Simulation summary

Calculations on WTiCAl (space group R3m) with PBE+rVV10L yield a calculated energy band gap of 0.00 eV.

With DFT-PBEsol, we obtain for PtCrO2 (space group C2/m) a maximum spin magnetic moment on a single atom of 2.158 μB.

With DFT-PBEsol, we obtain for rock-salt hafnium carbide (-0.5% equibiaxial strain in (110)) a cell volume per atom of 12.1 Å3/atom.

Calculations on HfSiO4 (hafnium silicate) (space group Cmmm) (cell parameters taken from TiSiO4) with DFT-PBEsol yield a lowest zone-centre optic mode frequency (negative when imaginary) of -81.12 cm⁻¹ and an average ε_∞ of 4.294. As measured, unstrained HfSiO4 (phase not stated) has an electronic permittivity of 3.8.

Calculations on PbSnBa2O6 (space group P4/mmm) with MACE-MPA-0 (machine-learned potential) yield a cell volume per atom of 15.6 Å3/atom.

With DFT-PBEsol, we obtain for AlNi3Fe3Sb (space group Amm2) (+1.5% equibiaxial strain in (001)) a cell volume per atom of 12.2 Å3/atom.

With r2SCAN+rVV10, we obtain for ZnMnTe2 (space group R3m) (cell parameters taken from CoZnTe2) a net spin moment of 1.24 μB/atom.

Calculations on barringerite (diiron phosphide) (spin-restricted) with DFT-PBEsol yield an a-axis lattice constant of 5.601 Å, a lattice constant c of 3.436 Å, a theoretical density of 7.614 g cm⁻³ and an average nearest-neighbor distance ⟨d_NN⟩ of 2.170 Å. In experiments on Fe2P (C22 type, P-62m), a = 5.864, c = 3.46 Å (X-ray diffraction). In experiments on Fe2P (P-62m), the density is 6.85 g/cm³.

Calculations on Ir3RhO8 (space group Cmmm) with MS2 (remark: doubtful: it includes the strain energy of another functional's geometry) yield a formation energy of -0.78 eV per atom.

With DFT-r2SCAN, we obtain for ZrHfSr2O6 (space group Fm-3m) (remark: doubtful) a hole conductivity effective mass (directional harmonic mean) of 1.301 m₀.

With DFT-PBEsol, we obtain for HfRuSe4 (space group P4/mmm) a formation energy of -0.50 eV per atom.

With DFT-PBE, we obtain for cubic zirconia (space group Fm-3m) a calculated smallest direct gap of 3.737 eV. When ZrO2 (monoclinic, P21/c) is measured, the smallest direct gap is 5.3 eV (electron energy loss spectroscopy).

With DFT-PBE, we obtain for ZrSiO4 (zirconium silicate) (space group Pmc2_1) a cell volume per atom of 17.5 Å3/atom. Experiment gives ZrSiO4 (I41/amd) a volume of 10.94 Å³/atom (diffraction).

With RPBE, we obtain for Zn2CuO3 (space group Cm) (remark: doubtful) a cell volume per atom of 12.7 Å3/atom.

Calculations on Mo2HfN3 (space group P6_3/mmc) with DFT-PBE yield a formation energy of -0.88 eV per atom.

Calculations on an isolated sheet of AlB3N2P2 with DFT-HSE06 yield a calculated energy band gap of 2.64 eV.

Calculations on RbYHf2O6 (space group P4/mmm) with MACE-MPA-0 (machine-learned potential) yield a formation energy of -3.30 eV per atom.

Calculations on Cu7Ni (space group Fm-3m) with GFN1-xTB (tight binding) yield a compression modulus of 75 GPa.

With DFT-PBEsol, we obtain for HfZrO4 (HZO) (space group Cmmm) (+1.5% equibiaxial strain in (001)) an a-axis lattice constant of 6.930 Å, a unit cell dimension b of 6.945 Å, a lattice constant c of 3.191 Å, a theoretical density of 7.218 g cm⁻³, an average nearest-neighbor distance ⟨d_NN⟩ of 2.091 Å and a minimum first-shell distance around Hf of 2.085 Å.

Calculations on Sn5SeTe4 (space group I4/mmm) with DFT-PBEsol yield a compression modulus of 48 GPa.

With DFT-PBE, we obtain for InScN2 (space group P4/mmm) a compression modulus of 178 GPa.

With DFT-PBE, we obtain for SnZnLi2Se4 (space group I-4) (+1% equibiaxial strain in (001)) a cell volume per atom of 25.7 Å3/atom. As measured, unstrained SnZnLi2Se4 (Pc) has a volume of 24.45 Å³/atom (296 K, diffraction).

With DFT-PBE, we obtain for Cd2MgSSe2 (space group Imm2) a formation energy of -0.85 eV per atom.

With PET-MAD-S 1.6 (machine-learned potential), we obtain for AlScYN3 (space group C2/m) a compression modulus of 187 GPa.